Computed values

DFT (r2SCAN) gives Ga2In5SbN8 in P3m1 (at the lattice parameters of In5Ga2AlN8) a density of states within about 0.4 eV of the Fermi energy of 0.118 states/eV per atom.
DFT (PBEsol) gives Ni2Ru2MoTaSi6 in Cm (+1% [001] uniaxial strain) a density of states within about 0.4 eV of the Fermi energy of 0.422 states/eV per atom, a strain energy per atom of 0.540 meV/atom and a uniaxial stress (+ tensile, − compressive) of 1.117 GPa.
optB88-vdW predicts that C12O12Ru4S4 in I-43m (remark: doubtful) has an average electron effective mass of 3.85 m₀.
r²SCAN+D3(BJ) predicts that Al2Ga2Se3S in P3m1 has a lattice parameter a of 3.702 angstrom, a c lattice constant of 32.17 angstrom, a crystal density of 4.020 g/cc, a mean NN distance of 2.417 angstrom, a minimum first-shell distance around Se of 2.428 angstrom and a first-shell Se bond distance (max.) of 2.445 angstrom.
hybrid DFT (HSE06) predicts that CdPb3S4 in Amm2 has an average electron effective mass of 0.18 m₀.
DFT (r2SCAN) gives rock-salt CdS in Fm-3m (-4.5% biaxial strain in the (110) plane) a strain energy per atom of 40.27 meV/atom and a half-trace of the in-plane stress tensor (compression negative) of -7.096 GPa.
HISS predicts that GdRu2Si2 in I4/mmm has a density of states within about 0.2 eV of the Fermi energy of 0.348 states/eV per atom, a spin polarization near the Fermi level of -12.02 % and a largest atomic spin magnetic moment of 7.103 μB. As measured, GdRu2Si2 (I4/mmm) has an ordered moment of 6.98 μB (tetragonal ThCr2Si2-type, for Gd, 5 K, neutron powder diffraction).
PET-MAD-S 1.6 (machine-learned potential) predicts that In9Au3SrBa2 in Fmm2 has an average volume per atom of 27.4 A^3/atom.
HISS predicts that Pt4Zr3As4 in I-42m (at the lattice parameters of Zr3Pt4Sb4) has an average electron effective mass of 0.20 m₀.
r²SCAN+D3(BJ) predicts that ZrTeHI in R3m has an average electron effective mass of 0.66 m₀.
rev-vdW-DF2 predicts that Ga3In5Se8 in P3m1 (-1% [11-20] uniaxial strain) has an average volume per atom of 27.9 A^3/atom.
MACE-MPA-0 (machine-learned potential) predicts that CdPbSTe in R3m has a single-crystal elastic constant C44 of 16.33 GPa, a Poisson's ratio from the Hill-averaged bulk and shear moduli of 0.441, a polycrystalline longitudinal sound velocity of 2.754 km/s, a speed of sound (shear waves, polycrystal) of 0.894 km/s and a Debye temperature ΘD from the average sound velocity of 99.87 K.
DFT (PBEsol) predicts that Ga2ScBN4 in R3m has a harmonic mean of the directional hole effective masses of 0.662 m₀.
HSEsol predicts that Al2Ag2Sr in P4/nmm has a bulk modulus of 65 GPa.
MACE-MPA-0 (machine-learned potential) predicts that RhTaBaO6 in P312 has an average volume per atom of 16.0 A^3/atom.
DFT (PBEsol) predicts that WAlInO6 in P-31c (-1.2% biaxial strain parallel to (11-20)) has an average electron effective mass of 0.98 m₀.
DFT (r2SCAN) predicts that Hf6Sc2AsP3 in Amm2 has an E_f of -0.96 eV/atom.
DSH predicts that Bi2YS4Cl in C2/m (on the lattice of Bi2InS4Cl) has a calculated energy band gap of 2.61 eV.
PET-OMAD-S (machine-learned potential) gives Ga2TeS in P4/mmm (at 1 GPa) an average volume per atom of 20.9 A^3/atom.
PBEsol+D3(BJ) gives Cd3MgS2Se2 in R3m an average volume per atom of 25.4 A^3/atom.
DFT (LDA) gives MgSnPBi in I212121 (remark: doubtful: it includes the strain energy of another functional's geometry) an E_f of -0.11 eV/atom.
Hartree-Fock gives chlorogermane in Cmc21 (-1% biaxial strain parallel to (001)) a calculated energy band gap of 13.43 eV.
hybrid DFT (HSE06) predicts that SnTa3C4 in Pm has a calculated energy band gap of 0.00 eV.
HISS predicts that Mn4Pt2CuAg in C222 has a calculated energy band gap of 0.00 eV.
DFT (r2SCAN) gives Sr2CaGa2P4 in P1 a harmonic mean of the directional hole effective masses of 0.348 m₀.
rVV10 gives SnPAs2 in R3m a single-crystal elastic constant C13 of 25.79 GPa, a single-crystal elastic constant C33 of 36.46 GPa, a single-crystal elastic constant C44 of 9.56 GPa and a Poisson's ratio from the Hill-averaged bulk and shear moduli of 0.351.
HSE03 predicts that Ti2Co in I4/mmm (+2.4% uniaxial strain along [110], other dimensions held) has a total magnetic moment per atom of 0.17 μB/atom.
r²SCANh predicts that Rh3IrZr4As4 in P-43m has a calculated Eg^dir of 1.828 eV.
DFT (r2SCAN) predicts that GaCsBr6 in P1 has a calculated energy band gap of 2.50 eV.
DFT (PBEsol) predicts that YAlCO in R-3m has a calculated Eg^dir of 1.078 eV.
DFT (PBEsol) predicts that BeAg2SnS4 in I-42m has a bulk modulus of 70 GPa.
hybrid DFT (HSE06) predicts that cubic barium titanate (remark: doubtful: it includes the strain energy of another functional's geometry) has a total energy with respect to the Amm2 structure of 9.68 meV/atom.